formula & symmetry & case & expt. & theory & remark & result \\
\hline
rhombohedral lithium hexafluoroaurate & R$\bar{3}$, No. 148 & under biaxial strain of -0.8% in the (0001) plane & - & SevenNet-0 (machine-learned potential) & - & lowest zone-center optical phonon frequency (negative if imaginary) 90.88 cm-1 \\
TiWAl6 & Cmmm & - & - & PET-MAD-S 1.6 (machine-learned potential) & - & lowest zone-center optical phonon frequency (negative if imaginary) 141.2 cm-1 \\
antifluorite magnesium plumbide & - & with the lattice vectors of Mg$_{2}$Sn & - & AM05 & - & lowest zone-center optical phonon frequency (negative if imaginary) 187.7 cm-1 \\
fluorite-type lanthanum dihydride & Fm$\bar{3}$m, No. 225 & -0.75% [001] uniaxial strain & - & PBEsol & - & lowest zone-center optical phonon frequency (negative if imaginary) 840.0 cm-1 \\
carbon & - & sheet, in-plane uniaxial ε = -0.5%, ⊥ shortest lattice translation & - & AIREBO (force field) & - & lowest zone-center optical phonon frequency (negative if imaginary) 514.1 cm-1 \\
trigonal ZnHg$_{2}$S$_{2}$Se & P3m1, No. 156 & -1% [1$\bar{1}$00] uniaxial strain & - & PBE & - & lowest zone-center optical phonon frequency (negative if imaginary) 22.67 cm-1 \\
trigonal Al$_{3}$Ag$_{2}$ & P$\bar{3}$m1, No. 164 & - & - & r2SCAN & - & lowest zone-center optical phonon frequency (negative if imaginary) 66.75 cm-1 \\
delta-WN & P-6m2 & +1.6% uniaxial strain along [1-100] & - & SevenNet-0 (machine-learned potential) & - & lowest zone-center optical phonon frequency (negative if imaginary) 305.9 cm-1 \\
rhombohedral AlInSb$_{2}$ & R3m, No. 160 & -3% [0001] uniaxial strain & - & SevenNet-0+D3(BJ) (machine-learned potential) & - & lowest zone-center optical phonon frequency (negative if imaginary) 45.58 cm-1 \\
orthorhombic zirconium monosilicide & Cmmm, No. 65 & - & - & PBE & - & lowest zone-center optical phonon frequency (negative if imaginary) 105.6 cm-1 \\
rutile titania & P4$_{2}$/mnm, No. 136 & - & - & LDA & - & lowest zone-center optical phonon frequency (negative if imaginary) 105.0 cm-1 \\
rhombohedral AlBN$_{2}$ & R3m, No. 160 & - & - & PBEsol & - & lowest zone-center optical phonon frequency (negative if imaginary) 300.7 cm-1; orientationally averaged electronic relative permittivity ε$_{r}$,∞ 4.884 \\
orthorhombic SnHfO$_{4}$ & Cmmm, No. 65 & +1.2% [001] uniaxial strain & - & PET-MAD-S 1.6+D3(BJ) (machine-learned potential) & - & lowest zone-center optical phonon frequency (negative if imaginary) 120.7 cm-1 \\
HfTa3C2As2 & P3m1 & - & - & MACE-MPA-0 (machine-learned potential) & - & lowest zone-center optical phonon frequency (negative if imaginary) 50.90 cm-1 \\
rhombohedral Sc$_{4}$YN$_{5}$ & R$\bar{3}$m, No. 166 & - & - & PBE & - & lowest zone-center optical phonon frequency (negative if imaginary) 110.0 cm-1 \\
trigonal SiGe & P3m1, No. 156 & +1.2% [11$\bar{2}$0] uniaxial strain & - & GFN1-xTB (tight binding) & - & lowest zone-center optical phonon frequency (negative if imaginary) 47.86 cm-1 \\
hexagonal rhenium & P6$_{3}$/mmc, No. 194 & - & - & PET-MAD-S 1.6 (machine-learned potential) & - & lowest zone-center optical phonon frequency (negative if imaginary) 82.08 cm-1 \\
HfZr2S6 & Immm & - & - & MACE-MPA-0 (machine-learned potential) & - & lowest zone-center optical phonon frequency (negative if imaginary) 10.80 cm-1 \\
orthorhombic PZT 50/50 & Pmm2, No. 25 & - & PbZr0.5Ti0.5O3 (alloy, P4mm): refractive index = 2.54 (film, ellipsometry at 633 nm); PbZr0.5Ti0.5O3 (perovskite, P4mm): electronic permittivity = 5.64 (film, spectroscopic ellipsometry) & PBE & - & lowest zone-center optical phonon frequency (negative if imaginary) 45.21 cm-1; orientationally averaged electronic relative permittivity ε$_{r}$,∞ 6.146; n$_{avg}$ (long-wavelength limit, mean over directions) 2.479 \\
cubic zirconium mononitride & - & +0.75% [001] uniaxial strain & - & MACE-MPA-0 (machine-learned potential) & - & lowest zone-center optical phonon frequency (negative if imaginary) 400.0 cm-1 \\
rhombohedral AlInPSb & R3m, No. 160 & - & - & MACE-MPA-0 (machine-learned potential) & - & lowest zone-center optical phonon frequency (negative if imaginary) 49.79 cm-1 \\
CoZn5O6 & P3m1 & - & - & SevenNet-l3i5 (machine-learned potential) & - & lowest zone-center optical phonon frequency (negative if imaginary) 46.74 cm-1 \\
tetragonal Ge$_{2}$SeS & P4/mmm, No. 123 & - & - & PBEsol & - & lowest zone-center optical phonon frequency (negative if imaginary) -113.2 cm-1 \\
HgZnS2 & P3m1 & +0.5% biaxial strain in the (10-10) plane & - & PET-OMAD-S+D3(BJ) (machine-learned potential) & - & lowest zone-center optical phonon frequency (negative if imaginary) 36.08 cm-1 \\
orthorhombic Nb$_{2}$TaC$_{3}$ & Immm, No. 71 & +2% (001) biaxial strain, out-of-plane dimension fixed & - & LDA & - & lowest zone-center optical phonon frequency (negative if imaginary) 129.0 cm-1 \\
tetragonal SnHf$_{2}$SiO$_{8}$ & I$\bar{4}$m2, No. 119 & under biaxial strain of +4.5% in the (100) plane & - & PBEsol & - & lowest zone-center optical phonon frequency (negative if imaginary) -47.27 cm-1; orientationally averaged electronic relative permittivity ε$_{r}$,∞ 4.468; n$_{avg}$ (long-wavelength limit, mean over directions) 2.114 \\
rutile-type vanadium(II) fluoride & - & under biaxial strain of +1% in the (001) plane & - & PBEsol & doubtful & lowest zone-center optical phonon frequency (negative if imaginary) 49.17 cm-1 \\
theta-Ga$_{2}$Cu & P4/mmm, No. 123 & under biaxial strain of +3% in the (001) plane & - & PBEsol & - & lowest zone-center optical phonon frequency (negative if imaginary) 71.49 cm-1 \\
cubic ZrHfZn$_{2}$O$_{6}$ & Fm$\bar{3}$m, No. 225 & - & - & PBE & - & lowest zone-center optical phonon frequency (negative if imaginary) -321.7 cm-1 \\
tetradymite-type Sb2SeTe2 & R-3m & +3.6% uniaxial strain along [0001] & - & PET-MAD-S 1.6+D3(BJ) (machine-learned potential) & - & lowest zone-center optical phonon frequency (negative if imaginary) 42.71 cm-1 \\
ReSTe & P63mc & - & - & PBE+D3(BJ) & - & lowest zone-center optical phonon frequency (negative if imaginary) 23.86 cm-1 \\
9R metallic lithium & - & +2% [0001] uniaxial strain, lateral dimensions fixed & - & BLYP & - & lowest zone-center optical phonon frequency (negative if imaginary) 103.1 cm-1 \\